formula; symmetry; system; experiment; theory; result
Pd4GeSi3; Pm; -; -; SevenNet-l3i5 (machine-learned potential); E_f -0.52 eV atom⁻¹
Ti2SiGe; P2/m; -2.4% axial strain in the [100] direction; -; PET-OMat-S (machine-learned potential); "strain-induced change in total energy 3.627 meV/atom; axial stress under uniaxial loading (tensile positive) -3.331 GPa"
TiVSi4; F222; pressurized to 1.5 GPa; -; r2SCAN; electronic density of states near the Fermi level (within about 0.2 eV) 0.309 states/eV per atom
Ta2O5; Pmm2; -0.5% axial strain in the [001] direction; unstrained Ta2O5 (Pmmm): volume 12.73 Å³/atom (diffraction); PBEsol; mean atomic volume 12.4 Å3/atom
NaH2As3O9; P-1; biaxial ε∥ = -0.5%, (001) plane; -; LDA; calculated lowest direct band-gap energy E_dir 2.686 eV
B1 PbTe; -; biaxial ε∥ = +1.6%, (111) plane; unstrained PbTe (Fm-3m): volume 29.18 Å³/atom (diffraction); PBEsol; mean atomic volume 33.7 Å3/atom
SnGeSb4Te8; P1; -; -; SevenNet-l3i5+D3(BJ) (machine-learned potential); "modulus of rigidity (Hill average) 13.92 GPa; isotropic Young's modulus in the Voigt–Reuss–Hill (VRH) scheme 36.56 GPa"
KTlBr2; P-3m1; -; -; PET-MAD-S 1.6 (machine-learned potential); mean atomic volume 37.0 Å3/atom